Computed values

compound & space group & system & theory & result & experiment \\
\hline
TiVO4 & Cmmm & -2% uniaxial deformation along [001] & DFT-PBEsol & DOS near EF (about ±0.2 eV) 0.444 states/eV per atom; degree of spin polarisation around EF 95.57 %; largest on-site spin moment 0.933 Bohr magnetons & - \\
NaSr2SiBr & P4mm & - & r²SCAN+D3(BJ) & DOS near EF (about ±0.2 eV) 0.126 states/eV per atom & - \\
AuInSn & Cm & - & r²SCAN+rVV10 & DOS near EF (about ±0.2 eV) 0.304 states/eV per atom & - \\
PdNi3GeSi3 & Pm & +2% biaxial strain in the (100) plane & WC & DOS near EF (about ±0.2 eV) 0.317 states/eV per atom & - \\
FeCo4 & I4/mmm & ε = +2% along [100], all other strain components zero & DFT (LDA) & DOS near EF (about ±0.2 eV) 1.077 states/eV per atom; degree of spin polarisation around EF -51.18 %; largest on-site spin moment 2.481 Bohr magnetons & - \\
Ta2VC3 & I4/mmm & - & revTPSS & DOS near EF (about ±0.2 eV) 0.391 states/eV per atom & - \\
Hf2ZrMoN4 & P3m1 & biaxial ε∥ = -2%, (0001) plane & DFT-PBEsol & DOS near EF (about ±0.2 eV) 0.397 states/eV per atom; strain-induced change in total energy 12.66 meV atom⁻¹; ⟨σ∥⟩ (tension positive) -9.696 GPa & - \\
hexagonal close-packed osmium & - & - & optB86b-vdW & DOS near EF (about ±0.2 eV) 0.612 states/eV per atom; ⟨vF⟩ 7.805 10⁵ m/s; arithmetic mean of the Voigt and Reuss shear moduli 265.5 GPa; polycrystalline Young's modulus (Hill) 658.0 GPa; single-crystal elastic constant C11 760.1 GPa; single-crystal elastic constant C12 240.3 GPa & shear modulus 275.2 GPa (single crystal, Hill average of measured single-crystal constants), Young's modulus 675.2 GPa (single crystal, Hill average of measured single-crystal constants), C11 749.5 GPa (single crystal, 300 K), C12 229.9 GPa (single crystal, 300 K) \\